compound  space group  case  lab value  method  volume [Å3/atom]
CoPdNi4  P2/m  -  -  PET-OMat-S (machine-learned potential)  11.6
GeSn₂S₃Se₃  R3  -  -  r2SCAN+D3(BJ)  23.5
ordered Cd₀.₂Hg₀.₈S₀.₆Te₀.₄  Cm  -  -  SG4  28.7
YCoAl₂ intermetallic  Cmcm  +0.5% [100] uniaxial strain  -  r2SCAN+SOC  17.7
Sn2SiGe2  Imm2  -  -  optB88-vdW  28.3
BaMg₂AgZn intermetallic  I4mm  -  -  HISS+SOC  27.1
Ca₃YSc₂Pt₆ intermetallic  C2  -  -  r2SCAN meta-GGA  21.1
ordered In₀.₅Ga₀.₅P₀.₂₅As₀.₇₅  P3m1  +3.6% [0001] uniaxial strain  -  r2SCAN+rVV10+SOC  25.2
tantalum gallium silicide (Ta₂GaSi)  R3m  -  -  TM  17.1
tantalum niobium vanadium carbide (TaNb₃V₂C₃)  P3m1  -  -  r2SCAN meta-GGA  13.0
Mn2B2Si  Cmmm  -2.4% biaxial strain in the (001) plane  -  DFT (PBEsol)  8.1
chalcopyrite copper aluminum disulfide  I4̄2d  +1% [001] uniaxial strain  unstrained CuAlS2 (I-42d): volume 18.57 Å³/atom (diffraction)  r2SCAN+D3(BJ)  18.1
ordered TiS₀.₅Se₀.₅Te  Pm  -  -  r2SCAN+rVV10  24.2
SrNi2Ge2  Fmmm  -  -  HSE03  17.9
ScGe  Cmcm  -  -  r2SCAN meta-GGA  19.1
cesium zinc thallium hydride (CsZnTlH₄)  I4mm  -  -  DFT (PBEsol)  16.4